Simulation summary

As measured, GeO2 (P3121) has a band gap of 6.6 eV (hexagonal, quartz type). Within HSE06@PBE, alpha-quartz GeO2 (space group P3121) is found to have a calculated E_g^dir of 5.508 eV.

The (11-20) surface of Li5Cl3Br2 (space group R-3m) (3.6 Å film) was studied in DFT-PBE, where its calculated E_g^dir equals 4.876 eV.

A (010) film of SrCl2 (about 13 Å thick, with F for the outermost Cl) was studied in DFT-HSE06, where its calculated E_g^dir equals 6.314 eV.

As measured, bulk In0.75Ga0.25As (alloy, F-43m) has a band gap of 0.57 eV (12 K, band-to-band photoluminescence peak). Within vdW-DF-cx, the (010) surface of In3GaAs4 (space group Cm) (10.6 Å film) is found to have a calculated E_g^dir of 0.835 eV.

A 2D sheet of lead tin oxide Pb3SnO4 (space group No. 25) (2 layers thick) was studied in DFT-r2SCAN, where its calculated E_g^dir equals 2.020 eV.

Within PBE0@PBE, a sheet of Ge2CO2 (space group I-4m2) (3 layers) is found to have a calculated E_g^dir of 3.671 eV.

In the lab, bulk In2Ge2O7 (C2/m) shows a band gap of 4.43 eV. A (110)-oriented surface of thortveitite-type indium germanate (space group No. 12) (film 5.2 angstroms in thickness) was studied in DFT-PBE, where its calculated E_g^dir equals 1.725 eV.

The (11-20) surface of Cd2SeTe (space group P3m1) (9.1 Å film) was studied in DFT-PBE, where its calculated E_g^dir equals 1.469 eV.

The (110) surface of WSiO4 (space group I41md) (8.7 Å film) was studied in DFT-PBE, where its calculated E_g^dir equals 0.357 eV.

Measurements on bulk In0.8Ga0.2P (alloy, F-43m) find a band gap of 1.54 eV (single crystal, 300 K, direct, absorption). A (100)-oriented surface of ordered In0.8Ga0.2P (space group No. 44) (film 8.2 angstroms in thickness) was studied in DFT-PBEsol, where its calculated E_g^dir equals 1.225 eV.

A (010)-oriented surface of ZnCd2Hg3S3Te3 (space group No. 8) (film 6.5 angstroms in thickness) was studied in DFT-HSE06, where its calculated E_g^dir equals 1.797 eV.

Experimentally, bulk HfO2 (monoclinic, P21/c) has a smallest direct gap of 5.61 eV (powder, 300 K, diffuse reflectance). The (100) surface of HfO2 (space group P42/nmc) (5.3 Å film) was studied in HSE06@PBE, where its calculated E_g^dir equals 4.168 eV.

Within HSE06@PBE, a 2D sheet of MoSeTe (space group No. 186) (2 layers thick) is found to have a calculated E_g^dir of 1.170 eV.

Within DFT-PBE, AlPO4 (space group P21) is found to have a calculated E_g^dir of 5.496 eV.

Within LAK, a (11-20)-oriented surface of scandium thallium selenide ScTlSe2 (space group No. 166) (film 7.8 angstroms in thickness) is found to have a calculated E_g^dir of 1.927 eV.

Experimentally, MgGeN2 (Pna21) has a band gap of 4.28 eV (film, optical transmittance). Within HSE06@PBE, the (11-20) surface of MgGeN2 (space group P3m1) (9.6 Å film) is found to have a calculated E_g^dir of 2.062 eV.

As measured, AlGaO3 (alloy, R-3c) has a band gap of 6.45 eV (film, XPS energy-loss onset). Within HSE06@PBE, AlGaO3 (space group R-3) is found to have a calculated E_g^dir of 5.962 eV.

As measured, bulk YOF (R-3m) has a band gap of 7.2 eV (powder). Within HSE06@PBE, a (100)-oriented surface of tetragonal yttrium oxyfluoride (film 7.6 angstroms in thickness) is found to have a calculated E_g^dir of 5.929 eV.

Within r2SCAN+rVV10, Ga3P3H2 (space group No. 160) is found to have a calculated E_g^dir of 1.762 eV.

When bulk GaN (2H, P63mc) is measured, the band gap is 3.4 eV. Within DFT-PBEsol, a (11-20)-oriented surface of hexagonal gallium(III) nitride (film 4.8 angstroms in thickness) is found to have a calculated E_g^dir of 1.311 eV.

Within DFT-PBEsol, Cu2GaAlO4 (space group P-3m1) is found to have a calculated E_g^dir of 2.115 eV.

When SnO (P4/nmm) is measured, the smallest direct gap is 2.5 eV. Within HSE06@PBE, stannous oxide (SnO) (space group No. 31) is found to have a calculated E_g^dir of 2.726 eV.

A (11-20)-oriented surface of silver copper bromide AgCuBr2 (space group No. 160) (film 8.4 angstroms in thickness) was studied in HSEsol, where its calculated E_g^dir equals 2.405 eV.

The (11-20) surface of 2H-LiNbS2 (space group P63/mmc) (6.7 Å film) was studied in DFT-PBE (remark: doubtful: the gap is so narrow that the bands may be crossed or inverted), where its calculated E_g^dir equals 0.149 eV.

Within DFT-PBEsol, a (10-10)-oriented surface of potassium thallium chloride KTlCl2 (space group No. 164) (film 15.0 angstroms in thickness) is found to have a calculated E_g^dir of 3.580 eV.

The (100) surface of MgZn2SeTe2 (space group Imm2) (6.4 Å film) was studied in PBE0@PBE, where its calculated E_g^dir equals 3.506 eV.

In experiments on bulk SiC (3C, F-43m), the smallest direct gap is 6.0 eV (298 K). Within DFT-PBE, a (10-10)-oriented surface of 2H-silicon carbide (space group No. 186) (H-terminated 8.0 Å slab) is found to have a calculated E_g^dir of 3.222 eV.

As measured, bulk MgO (Fm-3m) has a band gap of 7.77 eV (reflectance). A (001)-oriented surface of rock-salt magnesia (film 17.0 angstroms in thickness) was studied in HSE06@PBE, where its calculated E_g^dir equals 5.147 eV.

Within HSEsol, the (010) surface of Ga2AlAs2Sb (space group Imm2) (10.3 Å film) is found to have a calculated E_g^dir of 1.554 eV.

sodium magnesium fluoride (NaMgF3) (space group No. 62) was studied in HSE06@PBE, where its calculated E_g^dir equals 9.423 eV.

Within DFT-HSE06, the (100) surface of LiBeAs (space group P4/nmm) (14.9 Å film) is found to have a calculated E_g^dir of 2.221 eV.

When bulk PbF2 (Fm-3m) is measured, the band gap is 5.84 eV (298 K, reflectance). Within PW91, a (111)-oriented surface of fluorite-type lead difluoride (film 6.9 angstroms in thickness) is found to have a calculated E_g^dir of 4.627 eV.